First-principles data

Formula  Symmetry  System  Theory  Remark  Result  lab value
ordered Sn0.25Ge0.75(11-20) surface  R3m  H-capped slab of thickness 8.5 Å  GGA-PBE  -  calculated bandgap 0.7 eV  -
Ag1 As1 Bi1 Cl1  R3m  sheet, 1L  HSE06@PBE  doubtful  ionisation energy 4.4 eV  -
zinc-blende AlAs  F-43m  (110) surface, 18.1 Å film  r²SCAN  -  ionisation energy 5.6 eV  AlAs (F-43m): ionisation energy 6 eV
In1 O7 Sc1 Si2  C2  -  r²SCAN  -  calculated bandgap 4.5 eV  -
S3 Se3 Sn2 Ta1  -  point defect V_Se^0 (site 1 of 3) in a sheet, calculated in a cell of 27 atoms  r²SCAN  -  mean density of states in a window of roughly ±0.4 eV centred on E_F 0.213 states/eV per atom  -
NbSi7C8  P3m1  Ga substituting for Si (site 6 of 7), 4.76% Ga  RPBE  -  mean density of states in a window of roughly ±0.4 eV centred on E_F 0.124 states/eV per atom  -
Ge1 Ir1 Pd1  P4/nmm  point defect Pb_Ge, 1-in-8 replacement  PET-OMat-S (machine-learned potential)  -  energy of substitution 1.6 eV  -
Hf1 O4 Sn1  Pmmm  -  r²SCAN+rVV10  doubtful: it includes the strain energy of another functional's geometry  enthalpy of formation -3.0 eV per atom  -
Hf2 S1 Se2 Te1  P3m1  point defect S_Hf^0 (next to 3 Se and 3 Te), calculated in a cell of 24 atoms  LDA  -  mean density of states in a window of roughly ±0.4 eV centred on E_F 0.165 states/eV per atom  -
cadmium chloride (CdCl2)  R-3m  sheet, 3 ML  LDA  -  conduction band minimum below the vacuum level 4.7 eV  -
Al6 As1 P2 Sb3  P31m  -  GGA-PBE  -  bulk modulus B 60 GPa  -
Nb2CSn MAX phase  P63/mmc  Sb substituting for Sn, 25% Sb  MS2  -  mean density of states in a window of roughly ±0.4 eV centred on E_F 0.481 states/eV per atom  -
CuCr2Se4  Fd-3m  neutral Cu vacancy, 28-atom cell, from the pure elements  r²SCAN  doubtful: it includes the strain energy of another functional's geometry  defect formation enthalpy ΔH_f 0.7 eV  -
Cd2SSe  P63mc  (10-10) surface, 11.0 Å film  r²SCAN  -  mean distance to the closest neighbouring atom 2.523 angstrom; slab thickness between the outermost nuclei 10.08 angstrom; closest atom–atom distance 2.379 angstrom  -
ordered Ga0.8Al0.2As  Cm  -  GGA-PBE  -  electron effective mass 0.03 mₑ  -
lanthanum bismuthide (LaBi)  -  (001) film, t ≈ 10 Å, outermost La atoms replaced with Ga  GGA-PBE  -  mean distance to the closest neighbouring atom 3.174 angstrom; distance between the outermost atomic planes 6.677 angstrom; nearest-neighbour distance from a substitution site to the rest of the slab 3.013 angstrom  -
ordered AlP0.75As0.25  R3m  point defect Se_As, 1-in-4 replacement  MACE-MPA-0 (machine-learned potential)  -  energy of substitution -0.3 eV  -
hexagonal GST124(10-11) surface  -  7.5 Å thin film  r²SCAN  -  vacuum work function 5.0 eV  -
Mg3ZnCl8  P1  -  GGA-PBEsol  -  enthalpy of formation -1.6 eV per atom  -
Al1 Ga2 P3(100) surface  I-4m2  7.7 Å thin film  PBEsol+D3(BJ)  doubtful: it includes the strain energy of another functional's geometry  surface energy γ 1.2 J m-2  -
CsCl-type RbI  Pm-3m  (110) surface, 18.5 Å film  SevenNet-0+D3(BJ) (machine-learned potential)  -  surface energy γ 0.2 J m-2  -
θ-Al2O3  C2/m  (001) surface, 5.5 Å film  GGA-PBE  doubtful: it includes the strain energy of another functional's geometry  surface energy γ 1.0 J m-2  Al2O3 (phase not stated): mean surface energy 0.905 J/m² (face)
P2 Ru2 Y1(100) surface  I4/mmm  10.0 Å thin film  AM05  -  mean density of states in a window of roughly ±0.2 eV centred on E_F 0.483 states/eV per atom  -
Co3 Pd1 Si4  R3  point defect Ga_Si (next to 6 Co, 1 Pd and 6 Si), with 12.5% gallium  LDA  -  mean density of states in a window of roughly ±0.4 eV centred on E_F 0.305 states/eV per atom  -
Na3CaYSe4  P-43m  -  HSE  -  calculated widest band gap in the vicinity of the Fermi level 3.522 eV; calculated energy gap between occupied and unoccupied states 3.522 eV  -
Ca2 Pt1 Zn1  Amm2  -  GGA-PBE  -  enthalpy of formation -0.6 eV per atom  -
S1 Se1 W1  P3m1  point defect Cl_S (site 2 of 4), 1-in-12 replacement  rev-vdW-DF2  doubtful  calculated widest band gap in the vicinity of the Fermi level 0.202 eV  S1 Se1 W1 (P3m1): optical gap 1.84 eV (film, 1 layer, photoluminescence band centre)
ordered Al0.5Ga0.5P  P-4m2  -  GGA-PBEsol  -  ε_s 12  -
Ba2LaPO6  Fm-3m  -  MACE-MPA-0 (machine-learned potential)  -  mean atomic volume 14 A^3/atom  -
ordered MoS0.5Se1.5  P3m1  point defect P_S, 1-in-4 replacement  PBE+D3(BJ)  -  energy of substitution 1.5 eV  -
As1 P1  R3m  -  SevenNet-l3i5 (machine-learned potential)  -  mean atomic volume 20 A^3/atom  -
Ag1 Bi1 O1 Te1(100) surface  P4/nmm  4.1 Å thin film  GGA-PBE  doubtful: it includes the strain energy of another functional's geometry  surface energy γ 0.4 J m-2  -